DFT-PBE gives ordered NiGe0.25Si0.75 (R3) (-1% biaxial strain in the (0001) plane) a volume of 11.9 Å³ per atom.

DFT-PBE gives TiTa (Cmmm) (-2.4% uniaxial strain along [100]) a lowest optical phonon at the zone centre (negative if imaginary) of 23.86 cm⁻¹.

DFT-PBE predicts that CoPt (Pm-3m) (at 6 GPa) has a density of states within about 0.2 eV of the Fermi level of 1.615 states/eV per atom, a mean Fermi velocity of 2.431 10⁵ m/s, a spin polarisation near the Fermi level of -79.92 % and a largest spin moment on one atom of 1.894 μB. In experiments on CoPt (P4/mmm), the ordered moment is 1.7 μB (for Co, on a powder).

DFT-PBEsol predicts that rock-salt SiC (Fm-3m) has a density of 4.054 g/cm³, a mean distance to the nearest neighbour of 2.018 Å, a lattice constant a of 4.035 Å and a shortest distance from Si to another atom of 2.018 Å. When SiC (α (6H), P63mc) is measured, the density is 3.2 g/cm³.

hybrid DFT (HSE06) gives brizziite (sodium antimonate) (+1% biaxial strain in the (0001) plane) a calculated band gap of 4.29 eV. Measurements on unstrained NaSbO3 (ilmenite, R-3) find a band gap of 3.6 eV.

DFT-PBEsol predicts that PbPdCo2O4 (P2/m) (-0.75% uniaxial strain along [010]) has a density of states within about 0.2 eV of the Fermi level of 0.310 states/eV per atom, an energy relative to the unstrained cell of 0.596 meV/atom and a uniaxial stress, positive in tension of -2.054 GPa.

DFT (r2SCAN) gives ordered Ta0.4Nb0.6N (P-6m2) (-0.75% biaxial strain in the (0001) plane) an energy relative to the unstrained cell of 3.070 meV/atom and a mean in-plane stress, positive in tension of -6.153 GPa.

DFT-PBE predicts that TaW2 (I4/mmm) (on the lattice of TaNi2) has a density of states within about 0.2 eV of the Fermi level of 0.479 states/eV per atom, a mean Fermi velocity of 7.889 10⁵ m/s, a Drude plasma energy (mean over directions) of 9.289 eV, a Drude plasma energy (in the basal plane) of 9.234 eV, a Drude plasma energy (along c) of 9.399 eV and a resistivity times mean free path, ρλ (mean over directions) of 6.199 10⁻¹⁶ Ω m².

DFT-PBEsol gives GaAlAsSb (P3m1) (at 0.5 GPa) (remark: without LO-TO splitting) a highest zone-center phonon frequency of 327 cm⁻¹.

PET-OMat-S (machine-learned potential) predicts that Ga5NAs4 (R3m) has a lowest optical phonon at the zone centre (negative if imaginary) of 42.40 cm⁻¹.

DFT-PBE gives Co2Cu2AlGaAs2 (Pm) (+2.4% biaxial strain in the (100) plane) a volume of 14.4 Å³ per atom.

DFT-PBE predicts that europium(II) carbonate (EuCO3) (R3m) (at 12 GPa) has a net magnetic moment of 1.40 μB per atom.

DFT-PBEsol gives zirconium cobalt hydride (ZrCoH3) (Cmcm) (spins ferromagnetic) a net magnetic moment of 0.07 μB per atom.

DFT-PBE gives ZrCo6Ge6 (P6/mmm) (+3% biaxial strain in the (0001) plane) a strain normal to the (0001) plane of -1.567 %.

DFT-PBEsol predicts that BaPtGe (P-6m2) has a resistivity times mean free path, ρλ (along c) of 22.98 10⁻¹⁶ Ω m².

MACE-MPA-0 (machine-learned potential) predicts that ordered Si0.5Sn0.5 (Pmma) (remark: without LO-TO splitting) has a highest zone-center phonon frequency of 384 cm⁻¹.

rev-vdW-DF2 predicts that TiMoAgCu2 (I4mm) has a volume of 14.6 Å³ per atom.

DFT (LDA) predicts that LaMnZn2 (P4/mmm) has a net magnetic moment of 0.78 μB per atom.

DFT-PBE gives Nb2Co3Ag (R-3m) a volume of 14.3 Å³ per atom.

DFT-PBE gives CsGeI2Br (Pmmm) (remark: doubtful) a mean electron effective mass of 0.21 electron masses.

DFT-PBEsol gives ordered CdS0.6Se0.4 (R3m) (+1% biaxial strain in the (0001) plane) a strain normal to the (0001) plane of -0.898 %.

DFT (LDA) gives Hf2AlTiC4 (Pmmm) a volume of 11.0 Å³ per atom.

DFT-PBE predicts that a sheet of ReMoS4 has a mean electron effective mass of 1.25 electron masses.

DFT-PBEsol gives CdZn3O4 (Cm) (on the lattice of MgZn3O4) a calculated band gap of 0.33 eV. Measurements on CdZn3O4 (alloy, P63mc) find a band gap of 2.46 eV (film, near-band-edge luminescence).